Mg2SnSe4 (Fd-3m), +1.6% biaxial strain in the (001) plane by MN15 → calculated minimum direct band gap 1.984 eV
MgTa2O6 (P42/mnm) by DSH → calculated minimum direct band gap 5.377 eV [experiment: optical gap = 4.28 eV (at an unstated temperature, from the absorption edge in transmission, on a single crystal)]
monoclinic SnGeS2Se2 (Cm), (100) plane strained biaxially by +2% by LDA → calculated minimum direct band gap 0.541 eV
double perovskite MoMgBa2O6 by EV93 → calculated minimum direct band gap 2.451 eV [experiment: band gap = 2.7 eV (powder, diffuse reflectance)]
triclinic Sr2Te3 (P-1) by r²SCAN → calculated minimum direct band gap 0.987 eV
monoclinic In4Y2O9 (Cm), (001) plane strained biaxially by -1% by PBEsol → calculated minimum direct band gap 1.736 eV
orthorhombic C2N2S2Se (Pnma), (001) plane strained biaxially by +3.6% by EV93 → calculated minimum direct band gap 2.458 eV
monoclinic TiZrThO6 (Cm), uniaxial [100] strain of -1.6% by HSE06 → calculated minimum direct band gap 5.112 eV, E(ε) − E(0) 1.765 meV/atom, uniaxial normal stress (compression negative) -2.552 GPa